3C-SiC, at a pressure of 12 GPa | PBEsol | mean electronic relative permittivity: 6.921; vs experimental value: SiC (F-43m) at ambient pressure: electronic permittivity = 6.52